Q: What does r2SCAN give for Cs2MgH4 in I4/mmm?
A: The E_form is -0.33 eV/atom.

Q: What does r2SCAN give for Mn3CuAl4 in #47?
A: The E_form is -0.29 eV/atom.

Q: What does PBEsol give for MnP-type IrSi?
A: The E_form is -0.73 eV/atom.
When it is measured, the formation enthalpy is -128 kJ/mol (298 K).

Q: What does r2SCAN give for Y5Ru2O12 in C2/m?
A: The E_form is -3.01 eV/atom.

Task: estimate the r2SCAN result for Ti4CoBi2 in #140.
Answer: E_form -0.33 eV/atom

Q: What does r2SCAN give for Ca3GaN in Pm-3m?
A: The E_form is -0.71 eV/atom.

Q: What does r2SCAN+rVV10 give for chalcopyrite MgSnAs2 in #122?
A: The E_form is -0.40 eV/atom.

Q: What does r2SCAN+rVV10 give for Hg3Te2Cl2 in #199?
A: The E_form is -0.55 eV/atom.

Task: estimate the optB86b-vdW result for NbTe3 in Cmcm.
Answer: E_form -0.38 eV/atom

Q: What does r2SCAN give for IrAsTe in P213?
A: The E_form is -0.50 eV/atom.

Q: What does HSEsol give for RbNaPbO3 in Cmcm?
A: The E_form is -1.24 eV/atom.

Task: estimate the r2SCAN result for Sc2Fe3Ir in P63/mmc.
Answer: E_form -0.44 eV/atom

Task: estimate the r2SCAN result for farringtonite Mg3(PO4)2 in #14.
Answer: E_form -2.85 eV/atom
When Mg3(PO4)2 (P21/c) is measured, the formation enthalpy is -3780 kJ/mol (powder, 298 K, tabulated thermochemical value).

Task: estimate the r2SCAN result for TaW3 in Fm-3m.
Answer: E_form -0.09 eV/atom

Task: estimate the r2SCAN result for ZnBe2Te3 in Imm2.
Answer: E_form -0.49 eV/atom

Task: estimate the r2SCAN result for K2PbF4 in #55.
Answer: E_form -2.76 eV/atom

Task: estimate the HSE06 result for K2Ca3Si3O10 in #2.
Answer: E_form -2.91 eV/atom

Q: What does r2SCAN give for Sm2PtGe2 in #12?
A: The E_form is -1.10 eV/atom.

Q: What does r2SCAN give for Na2O2 in Immm?
A: The E_form is -1.19 eV/atom.
When Na2O2 (P-62m) is measured, the formation enthalpy is -510.9 kJ/mol (298 K).

Task: estimate the r2SCAN+rVV10 result for BaCaMgAs2 in #36.
Answer: E_form -1.32 eV/atom

Q: What does r2SCAN+rVV10 give for AsS2 in #4?
A: The E_form is -0.12 eV/atom.

Task: estimate the r2SCANh result for Sr2NiWO6 in #87.
Answer: E_form -2.69 eV/atom

Q: What does r2SCAN give for Zn2SnS4 in #121?
A: The E_form is -0.73 eV/atom.

Q: What does r2SCAN+rVV10 give for Ba8Bi4O17 in #8?
A: The E_form is -2.25 eV/atom.